{"compound": "In1 Na4 S8 Sc1 Y2", "space_group": "No. 12", "system": "+3% (100) biaxial strain, out-of-plane dimension fixed", "method": "GGA-PBEsol", "median energy of the optical transitions [eV]": 5.268, "energy relative to the unstrained cell [meV/atom]": 12.78, "mean in-plane stress, positive in tension [GPa]": 3.124}
{"compound": "S2 Sn1", "space_group": "No. 137", "method": "HSE06+D3(BJ)", "calculated smallest direct gap [eV]": 2.172, "observed": "S2 Sn1 (P-3m1): smallest direct gap 2.88 eV (optical measurement)"}
{"compound": "Mo2 Re1 S8 V1", "space_group": "No. 44", "system": "+2.4% (010) biaxial strain", "method": "PET-OMat-S+D3(BJ) (machine-learned potential)", "energy relative to the unstrained cell [meV/atom]": 15.31, "mean in-plane stress, positive in tension [GPa]": 5.821}
{"compound": "Ca5 Ir3 S12", "space_group": "No. 189", "system": "+1.6% strain along [1-100], no Poisson relaxation", "method": "HSE06", "density of states within about 0.4 eV of the Fermi level [states/eV per atom]": 0.430}
{"compound": "As1 Ba2 Ca1 N1", "space_group": "No. 123", "method": "HSE06", "calculated smallest direct gap [eV]": 0.280}
{"compound": "Fe1 Mg1 Sn1", "space_group": "No. 129", "system": "parallel magnetic moments", "method": "WC", "magnetic moment [μB/atom]": 0.75}
{"compound": "Ge2 Hf2 Ni4 Si2 Zr1", "space_group": "No. 71", "method": "HSE06", "volume [Å³/atom]": 14.3}
{"compound": "In1 Mg2 Pt2 Zn1", "space_group": "No. 115", "system": "2 GPa", "method": "r2SCAN+D3(BJ)-ATM", "volume [Å³/atom]": 19.2}
{"compound": "ordered Cd0.25Zn0.75O", "space_group": "No. 115", "method": "WC", "calculated smallest direct gap [eV]": 0.176, "observed": "Cd0.25Zn0.75O (alloy, P63mc): band gap 2.46 eV (film, near-band-edge luminescence)"}
{"compound": "Cu3 Ti2", "space_group": "No. 129", "system": "+1.2% (001) biaxial strain", "method": "GGA-PBEsol", "calculated band gap [eV]": 0.00}
{"compound": "Ti5C3P2", "space_group": "R-3m", "method": "PBEsol+DMFT", "largest lasting moment of a d shell in the paramagnet [μB]": 0.099, "largest instantaneous moment of a d shell [μB]": 1.544, "mass enhancement of the quasiparticles": 1.091}
{"compound": "L12 PtNi3", "system": "+2% (111) biaxial strain", "method": "MEAM (force field)", "volume [Å³/atom]": 12.3}
{"compound": "EuI3O9", "space_group": "P21/c", "method": "CHGNet 0.3.0 (machine-learned potential)", "volume [Å³/atom]": 16.3}
{"compound": "Au6 Hf1 Pd1", "space_group": "No. 5", "method": "r²SCAN", "density of states within about 0.4 eV of the Fermi level [states/eV per atom]": 0.380, "energy relative to the C2/m order with 50% unlike pairs [meV/atom]": 8.366}
{"compound": "Mn1 N3 Sr3", "space_group": "No. 176", "system": "-1% (0001) biaxial strain", "method": "HSE06", "magnetic moment [μB/atom]": 0.29}
{"compound": "monoclinic ScOF", "system": "+2% (001) biaxial strain", "method": "HSE06", "calculated band gap [eV]": 6.14}
{"compound": "Ba5SrTi4O14", "space_group": "Amm2", "system": "+1% uniaxial strain along [001]", "method": "CHGNet 0.3.0 (machine-learned potential)", "energy relative to the unstrained cell [meV/atom]": 0.421, "uniaxial stress, positive in tension [GPa]": 1.011}
{"compound": "Fe1 Ni2 Pt3", "space_group": "No. 65", "method": "r²SCAN", "density [g/cm³]": 15.69, "mean distance to the nearest neighbour [Å]": 2.628, "lattice constant a [Å]": 3.856, "lattice constant b [Å]": 11.48, "lattice constant c [Å]": 3.627, "mean distance from the Pt site to its 12 nearest neighbours [Å]": 2.667}
{"compound": "RbNaMnH6", "space_group": "F-43m", "system": "on the lattice of KNaMnH6", "method": "GGA-PBEsol", "mean distance to the nearest neighbour [Å]": 1.883, "mean distance from the Rb site to its 12 nearest neighbours [Å]": 2.744}
{"compound": "L10 NiFe", "space_group": "P4/mmm", "method": "r2SCAN+SOC", "magnetic moment [μB/atom]": 1.72, "observed": "Fe0.5Ni0.5 (alloy, Fm-3m): saturation moment per atom 1.65 μB (magnetisation)"}
{"compound": "I3 In1", "system": "freestanding sheet", "method": "HSE06", "calculated band gap [eV]": 2.86}
{"compound": "tetragonal SrMoO4", "method": "vdW-DF2", "electron effective mass [m_e]": 2.39}
{"compound": "Mo2As3", "space_group": "C2/m", "system": "-1% uniaxial strain along [001]", "method": "r²SCAN", "density of states within about 0.2 eV of the Fermi level [states/eV per atom]": 0.378, "energy relative to the unstrained cell [meV/atom]": 0.938, "uniaxial stress, positive in tension [GPa]": -1.662}
{"compound": "Al7As3P4", "space_group": "R3m", "method": "GGA-PBEsol", "calculated band gap [eV]": 1.10}
{"compound": "Al1 Cl1 S1", "space_group": "No. 160", "method": "TASK", "calculated band gap [eV]": 5.20}
{"compound": "D022 VPt3", "space_group": "I4/mmm", "system": "+1.5% biaxial strain in the (100) plane", "method": "GGA-PBEsol", "volume [Å³/atom]": 14.6, "observed": "unstrained VPt3 (I4/mmm): volume 14.36 Å³/atom (diffraction)"}
{"compound": "C10H7F2N3O", "space_group": "No. 2", "system": "1.5 GPa", "method": "HSE06+D3", "longest distance from N to its first shell of neighbours [Å]": 1.432, "change in volume [%]": -8.464}
{"compound": "Mn1 Sc2 Ta1", "space_group": "No. 44", "method": "r2SCAN+rVV10", "volume [Å³/atom]": 18.3}
{"compound": "Ta2IrAl3", "space_group": "P63/mmc", "method": "MACE-MPA-0 (machine-learned potential)", "elastic constant C44 [GPa]": 94.45, "Poisson's ratio (Hill average)": 0.299, "longitudinal speed of sound in a polycrystal [km/s]": 5.261, "transverse speed of sound in a polycrystal [km/s]": 2.819, "elastic Debye temperature [K]": 375.1}
{"compound": "Cl3 Hg1 K1", "space_group": "No. 221", "method": "HSE06", "longitudinal speed of sound in a polycrystal [km/s]": 3.454, "transverse speed of sound in a polycrystal [km/s]": 1.629, "elastic Debye temperature [K]": 176.7}
{"compound": "Co1 H6 Na1 Zn1", "space_group": "No. 149", "method": "r²SCAN", "volume [Å³/atom]": 9.1}
{"compound": "Au1 Cu4 Rh1", "space_group": "No. 47", "system": "+3% (001) biaxial strain", "method": "r²SCAN", "lattice constant a [Å]": 2.846, "lattice constant b [Å]": 3.492, "lattice constant c [Å]": 8.008, "density [g/cm³]": 11.56, "mean distance to the nearest neighbour [Å]": 2.590, "shortest distance from Au to its first shell of neighbours [Å]": 2.671}